First-principles data

| formula | symmetry | observed | theory | volume per atom [Å³ per atom] |
|---|---|---|---|---|
| BrGaY | P-3m1 | - | r²SCAN+rVV10 | 25.7 |
| GaHSnSr | P3m1 | volume 22.59 Å³/atom (diffraction) | DFT (r2SCAN) | 22.1 |
| InLi3Rb2S4 | P4_222 | - | DFT-PBEsol | 22.8 |
| thorium tungstate (ThW2O8) | I4/m | - | rev-vdW-DF2 | 19.3 |
| CaGaI3 | Cmcm | - | r²SCAN+rVV10 | 36.8 |
| Cl6INb3 | I4/mmm | Cl6INb3 (Pa-3): volume 24.87 Å³/atom (diffraction) | r²SCAN+rVV10 | 26.5 |
| K2ZnS2 | Ibam | - | DFT (r2SCAN) | 26.2 |
| IrSi3U | I4mm | - | DFT (r2SCAN) | 17.1 |
| Pd3S4Sr | Pm-3n | - | r²SCAN+rVV10 | 18.9 |
| AcBi2O4I | P4/mmm | - | r²SCAN+D4 | 20.0 |
| Ba4Bi3La2 | Fmmm | - | DFT-PBE | 42.1 |
| calcium hydroxide (Ca(OH)2) | Pnma | Ca(OH)2 (P-3m1): volume 10.96 Å³/atom (diffraction) | r²SCAN+rVV10 | 9.7 |
| Ba3PbAlF5 | R-3m | - | DFT (r2SCAN) | 22.5 |
| Co4IPr2Th | P-6m2 | - | DFT (r2SCAN) | 22.9 |
| MgPd2Tl | Fm-3m | - | r²SCAN+rVV10 | 16.9 |
| monoclinic Dy2O3 | C2/m | Dy2O3 (Ia-3): volume 15.01 Å³/atom (diffraction) | DFT (r2SCAN) | 13.7 |
| gadolinium borate (GdBO3) | Pnma | GdBO3 (P63/mmc): volume 12.60 Å³/atom (diffraction) | DFT (r2SCAN) | 11.1 |
| Ca3Na2Pb3Pd8 | Pm-3m | - | r²SCAN+rVV10 | 19.3 |
| Bi2F3N | P-4m2 | - | r²SCAN+rVV10 | 14.8 |
| rock-salt ZnS | Fm-3m | ZnS (4-layer polytype, P63mc): volume 19.81 Å³/atom (diffraction) | DFT (r2SCAN) | 16.2 |
| CNb2Se2 | P3m1 | - | r²SCAN+rVV10 | 17.3 |
| Al5CuSe8 | F-43m | - | r²SCAN+rVV10 | 20.7 |
| AuNbPt | I4mm | - | DFT (r2SCAN) | 16.6 |
| Y2Hf2HO | P-4m2 | - | DFT-PBE | 20.2 |